Computed values

When a 2D form of Mo2S3Se (both in-plane lattice constants changed by -0.5%) is calculated with GFN1-xTB (tight binding), the calculated energy band gap is 1.34 eV.
We ran EAM (force field) on L12 TaCo3 (space group Pm-3m, No. 221) and found that its lowest q = 0 optical phonon frequency ν_opt (minus sign if imaginary) is 157.7 cm^-1.
When orthorhombic intermetallic MnPdPtNi (space group Pmmm, No. 47) is calculated with MACE-MPA-0 (machine-learned potential), the G_VRH is 72.77 GPa, the VRH Young's modulus is 191.4 GPa, the ν_H is 0.315, the polycrystalline longitudinal elastic wave velocity v_l is 4.683 km/s, the transverse sound velocity v_t of the polycrystalline aggregate is 2.434 km/s and the Debye temperature derived from elastic moduli is 336.2 K.
We ran PBE on orthorhombic cesium yttrium cadmium selenide CsYCdSe3 (space group Cmcm, No. 63) and found that its V/N is 32.9 Å³/atom. As measured, it has a volume of 30.91 Å³/atom (153 K, diffraction).
When trigonal Ge3Si5 (space group P3m1, No. 156) is calculated with Tersoff (force field), the V/N is 21.0 Å³/atom.
When cubic RbAlO2 (rubidium aluminate) (space group Fd-3m, No. 227) ((110) in-plane biaxial strain of -1.5%) is calculated with LDA (remark: doubtful), the harmonic average of the effective mass of holes over crystal directions is 1.387 m₀.
We ran r²SCAN on tetragonal ZrGeO4 (zirconium orthogermanate) (space group P4/nbm, No. 125) and found that its density is 6.089 g/cm^3, its mean nearest-neighbour distance is 1.857 Å, its lattice parameter a is 5.138 Å, its cell length c is 4.707 Å and its mean distance between the zirconium site and the 6 closest atoms is 2.211 Å.
When trigonal intermetallic MnNi4Co5 (space group P3m1, No. 156) (-3% uniaxial deformation along [1-100]) is calculated with PBEsol, the electronic DOS in a window of about ±0.2 eV centered on the Fermi energy is 1.244 states/eV per atom, the near-E_F spin polarization is -44.34 %, the maximum local spin moment is 1.692 μB, the total energy per atom referenced to zero strain is 9.418 meV per atom and the uniaxial stress σ (positive in tension) is -9.894 GPa.
When Ba3PBi (space group P-6m2) is calculated with PBE+D3(BJ), the V/N is 48.1 Å³/atom.
When rock-salt caesium fluoride (space group Fm-3m, No. 225) ((001) in-plane biaxial strain of +2%) is calculated with r²SCAN, the total energy per atom referenced to zero strain is 2.909 meV per atom and the average in-plane normal stress (+ tensile, − compressive) is 1.011 GPa.
We ran PET-OMAD-S (machine-learned potential) on Ba2InVO6 (space group P4/mmm) and found that its elastic stiffness coefficient c44 is 72.70 GPa, its ν_H is 0.263, its polycrystalline longitudinal elastic wave velocity v_l is 6.074 km/s, its transverse sound velocity v_t of the polycrystalline aggregate is 3.444 km/s and its Debye temperature derived from elastic moduli is 478.8 K.
We ran PBEsol on cubic Ca3PF3 (space group Pm-3m, No. 221) and found that its lowest q = 0 optical phonon frequency ν_opt (minus sign if imaginary) is -152.5 cm^-1, its average high-frequency dielectric constant is 3.637, its polarization-averaged long-wavelength refractive index is 1.907 and its birefringence (n_e − n_o) is 0.000.
We ran LDA on fcc palladium and found that its bulk modulus B_0 is 235 GPa. In experiments on Pd (Fm-3m), the bulk modulus is 180.8 GPa (298 K, isothermal).
We ran PBEsol on monoclinic intermetallic NiAl2 (space group P21/m, No. 11) (under +2.25% shear between [100] and [010]) and found that its electronic DOS in a window of about ±0.2 eV centered on the Fermi energy is 0.444 states/eV per atom, its total energy per atom referenced to zero strain is 0.417 meV per atom and its shear stress is 0.472 GPa.
When PdAuAg6 (space group P4/mmm) (-3% uniaxial strain along [001], other dimensions held) is calculated with r²SCAN, the mean nearest-neighbour distance is 2.832 Å, the minimum first-shell distance around Au is 2.862 Å and the largest Au–ligand distance in the first coordination shell is 2.885 Å.
We ran PBEsol on LiAgCSe3 (space group Cc) (at 3 GPa) and found that its lattice parameter a is 10.62 Å, its cell parameter along the b axis is 6.225 Å, its cell length c is 7.551 Å, its density is 5.286 g/cm^3, its mean nearest-neighbour distance is 2.083 Å and its minimum first-shell distance around Li is 2.550 Å.
When hexagonal La2MoN2O2 (space group P-6m2, No. 187) (at a pressure of 5 GPa) is calculated with SevenNet-l3i5 (machine-learned potential) (remark: doubtful: it relaxed to a cell whose proportions differ from the given one's by over 8%), the V/N is 16.2 Å³/atom.
When FeSi-type OsSi (space group P213) is calculated with MACE-MPA-0 (machine-learned potential) (remark: without LO-TO splitting), the highest phonon wavenumber at q = 0 (without LO–TO splitting) is 447 cm^-1.
When CdZnSe2 (space group P3m1) is calculated with MACE-MPA-0 (machine-learned potential), the elastic stiffness coefficient c44 is 15.05 GPa.
When rhombohedral BaSi2 (barium silicide) (space group R-3m, No. 166) is calculated with MACE-MPA-0 (machine-learned potential), the heat of formation is -0.28 eV atom⁻¹. Measurements on BaSi2 (Pnma) find a formation enthalpy of -36.6 kcal/mol (298 K).
When VNi2Pb (space group Fm-3m) is calculated with revPBE, the electronic DOS in a window of about ±0.2 eV centered on the Fermi energy is 1.400 states/eV per atom, the Fermi velocity averaged over the Fermi surface is 1.727 10⁵ m/s, the near-E_F spin polarization is 47.09 % and the maximum local spin moment is 1.743 μB.
When trigonal Al3P2As (space group P3m1, No. 156) (at the lattice parameters of Ga3P2As) is calculated with r2SCAN0, the calculated minimum direct energy gap is 4.210 eV.
We ran GFN1-xTB (tight binding) on trigonal indium gallium phosphide InGaP2 (space group P3m1, No. 156) ((0001) in-plane biaxial strain of -0.8%) and found that its total energy per atom referenced to zero strain is 1.395 meV per atom and its average in-plane normal stress (+ tensile, − compressive) is -1.168 GPa.
When monoclinic In8P5Sb3 (space group Pm, No. 6) is calculated with PBE, the heat of formation is -0.14 eV atom⁻¹.
We ran r²SCAN on rhombohedral AgCrS2 (silver chromium disulfide) (space group R3m, No. 160) (under uniaxial strain of +2% in the [0001] direction, other dimensions fixed) and found that its mean nearest-neighbour distance is 2.425 Å, its minimum first-shell distance around Cr is 2.400 Å and its largest Cr–ligand distance in the first coordination shell is 2.453 Å.
When hexagonal potassium molybdenum silver carbide KMo2AgC2 (space group P-6m2, No. 187) is calculated with PW91, the electronic DOS in a window of about ±0.2 eV centered on the Fermi energy is 0.612 states/eV per atom.
When Rh2Sb (space group Fm-3m) is calculated with r²SCAN, the V/N is 18.0 Å³/atom. Measurements on Rh2Sb (Pnma) find a volume of 15.89 Å³/atom (diffraction).
We ran PBEsol on cubic magnesium hafnium zirconium oxide Mg2HfZrO6 (space group Fm-3m, No. 225) and found that its V/N is 13.4 Å³/atom.
We ran mBJ on orthorhombic MgGa2GeN4 (space group Pmm2, No. 25) and found that its electron effective mass m* is 0.26 m₀.
We ran PBE on a 2D form of Sb2Se2Te (+2.25% in-plane uniaxial strain perpendicular to the shortest lattice vector, other dimensions fixed) and found that its electron effective mass m* is 0.10 m₀.
When tetragonal intermetallic Fe9Co5Ni2 (space group P4/mmm, No. 123) is calculated with PET-OMat-S (machine-learned potential), the heat of formation is -0.02 eV atom⁻¹.
When cubic perovskite strontium hafnium oxide is calculated with PBEsol, the ν_H is 0.250, the polycrystalline longitudinal elastic wave velocity v_l is 6.462 km/s, the transverse sound velocity v_t of the polycrystalline aggregate is 3.731 km/s and the Debye temperature derived from elastic moduli is 514.8 K. As measured, SrHfO3 (orthorhombic perovskite, Pnma) has a longitudinal speed of sound of 6118 m/s, or 6.118 km/s (ceramic, 298 K, 91% dense, ultrasonic pulse-echo), a transverse speed of sound of 3531 m/s (ceramic, 298 K, 91% dense, ultrasonic pulse-echo) and a Debye temperature of 490 K (ceramic, from elastic constants, 91% dense, ultrasonic pulse-echo).